Calculated properties

Si<sub>2</sub>H<sub>2</sub>Cl<sub>4</sub> (P2<sub>1</sub>/c, no. 14), +1% uniaxial strain along [001] by HSE -> computed band-gap energy 5.80 eV
Ga<sub>3</sub>In<sub>4</sub>N<sub>2</sub>As<sub>5</sub> (R3m, no. 160) by r²SCAN -> lattice constant a 3.971 Å, c 68.61 Å, D<sub>calc</sub> 5.694 g/cm^3, average nearest-neighbor distance 2.360 Å
trirutile Bi<sub>2</sub>MgO<sub>6</sub> by B3PW91 -> computed minimum vertical band gap 1.316 eV; vs experiment: band gap 1.61 eV (trirutile)
Mo<sub>2</sub>WTaS<sub>8</sub> (Cm, no. 8) by GFN1-xTB (tight binding) -> D(E) averaged from about 0.4 eV below to about 0.4 eV above E<sub>F</sub> 0.364 states/eV per atom
cubic germanium telluride (Fm-3m, no. 225) by r²SCAN -> lattice constant a 5.975 Å, D<sub>calc</sub> 6.236 g/cm^3, average nearest-neighbor distance 2.987 Å, shortest Ge–neighbor distance in the first coordination shell 2.987 Å, longest Ge–X distance (X = first-shell neighbor) 2.987 Å; vs experiment: a = 6.01 Å (β, rock-salt, high-temperature phase, stable above 630-700 K), density 6.19 g/cm³ (β, cubic)
C<sub>14</sub>H<sub>4</sub>Te<sub>12</sub> (P-1, no. 2), at 1.5 GPa by HSEsol -> computed minimum vertical band gap 0.851 eV
Al (P6/mmm) by PET-MAD-S 1.6 (machine-learned potential) -> volume 18.4 A^3/atom; vs experiment: Al (Fm-3m): volume 16.60 Å³/atom (diffraction)
AlLaF<sub>6</sub> (Fm-3m, no. 225), +1% uniaxial strain along [110] by DD-RSH-CAM -> computed band-gap energy 14.09 eV
AlB2-type chromium diboride by WC -> computed band-gap energy 0.00 eV; vs experiment: band gap 0 eV (a metal, no gap)
SnZnMn<sub>6</sub> (Pm, no. 6), at 2 GPa by HSE -> computed band-gap energy 0.00 eV
ordered Mg<sub>0.25</sub>Cd<sub>0.75</sub>S<sub>0.875</sub>Se<sub>0.125</sub> (P3m1, no. 156) by SevenNet-0 (machine-learned potential) (remark: without LO-TO splitting) -> highest optical phonon frequency at Γ 324 cm^-1
ordered Ge<sub>0.5</sub>Sn<sub>0.5</sub>TiC (I-4m2, no. 119) by r²SCAN -> computed band-gap energy 0.00 eV